DFT results

formula, space group, system, method, remark, result, experimental value
FeBi2HfO6, P21/c, "Pb substituting for Bi, 1 in 8", HSE06 hybrid DFT, doubtful: the result may owe much to the strain of another method's geometry, calculated widest band gap in the vicinity of the Fermi level 1.077 eV; calculated highest occupied to lowest unoccupied eigenvalue gap 0.721 eV, -
Gd6AsO8, Cm, far pair, HSE06 hybrid DFT, -, calculated widest band gap in the vicinity of the Fermi level 2.654 eV; calculated highest occupied to lowest unoccupied eigenvalue gap 2.654 eV; cell spin magnetic moment 84 Bohr magnetons; max. atomic spin moment m_s 6.930 Bohr magnetons, -
Ag2GeS3, Cmc21, "Cd substitutional on Ag (Cd_Ag), doped with 25% cadmium", DFT-LDA, -, calculated widest band gap in the vicinity of the Fermi level 0.921 eV; calculated highest occupied to lowest unoccupied eigenvalue gap 0.000 eV, "Ag2GeS3 (Cmc21): optical gap = 2.04 eV (extrapolated as for an indirect gap, at an unstated temperature, by diffuse reflectance, on a polycrystalline sample)"
HfNH, F-43m, -, HSE06 hybrid DFT, -, calculated widest band gap in the vicinity of the Fermi level 3.025 eV; calculated highest occupied to lowest unoccupied eigenvalue gap 3.025 eV, -
GaAlBP3, Cm, -, HSE06 hybrid DFT, -, calculated widest band gap in the vicinity of the Fermi level 1.553 eV; calculated highest occupied to lowest unoccupied eigenvalue gap 1.553 eV, -
CdSiN2, Pna21, -, optB86b-vdW, -, calculated widest band gap in the vicinity of the Fermi level 1.659 eV; calculated highest occupied to lowest unoccupied eigenvalue gap 1.659 eV, -
LaAlGeO5, C2/c, -, CAM-B3LYP, -, calculated widest band gap in the vicinity of the Fermi level 8.751 eV; calculated highest occupied to lowest unoccupied eigenvalue gap 8.751 eV, -
Ba3ZnO4, R-3c, "neutral Ba-on-Zn antisite (Ba_Zn), 32-atom supercell", AK13, -, calculated widest band gap in the vicinity of the Fermi level 3.466 eV; calculated highest occupied to lowest unoccupied eigenvalue gap 3.466 eV, -
NaAuC2, P4/mmm, -, optB88-vdW, -, calculated widest band gap in the vicinity of the Fermi level 1.248 eV; calculated highest occupied to lowest unoccupied eigenvalue gap 1.248 eV, -
Mg5P8, C2/m, "Ca substitutional on Mg (Ca_Mg) (site 3 of 3), 1 out of 10", HSE06 hybrid DFT, -, calculated widest band gap in the vicinity of the Fermi level 1.273 eV; calculated highest occupied to lowest unoccupied eigenvalue gap 1.273 eV, -
1T-titanium disulfide, P-3m1, "Pd substitutional on Ti (Pd_Ti), 1 out of 9", HSE06 hybrid DFT, -, calculated widest band gap in the vicinity of the Fermi level 0.744 eV; calculated highest occupied to lowest unoccupied eigenvalue gap 0.744 eV, "undoped TiS2 (P-3m1): band gap = 0.2 eV (approximate, degenerate semiconductor)"
Sr2Cu2ZrSe5, C2/m, "neutral Se self-interstitial (Se_i), 30-atom supercell", r²SCAN50, -, calculated widest band gap in the vicinity of the Fermi level 3.418 eV; calculated highest occupied to lowest unoccupied eigenvalue gap 3.418 eV, -
Pb4S2SeTe, P4mm, "I substituting for Te, 1 in 4", SCAN, -, calculated widest band gap in the vicinity of the Fermi level 0.671 eV; calculated highest occupied to lowest unoccupied eigenvalue gap 0.000 eV, -
orthorhombic strontium stannate, Pnma, "Ba substitutional on Sr (Ba_Sr), 1 out of 8", HISS, doubtful: the cell isn't fully relaxed, calculated widest band gap in the vicinity of the Fermi level 4.733 eV; calculated highest occupied to lowest unoccupied eigenvalue gap 4.733 eV, "undoped SrSnO3 (Pnma): band gap = 3.88 eV (powder, optical absorption edge)"
NaPSe3, P-1, -, DFT (PBEsol), -, calculated widest band gap in the vicinity of the Fermi level 1.042 eV; calculated highest occupied to lowest unoccupied eigenvalue gap 1.042 eV, -
ordered Sn0.2Si0.8, I-4m2, -, HISS+SOC, -, calculated widest band gap in the vicinity of the Fermi level 0.699 eV; calculated highest occupied to lowest unoccupied eigenvalue gap 0.699 eV, -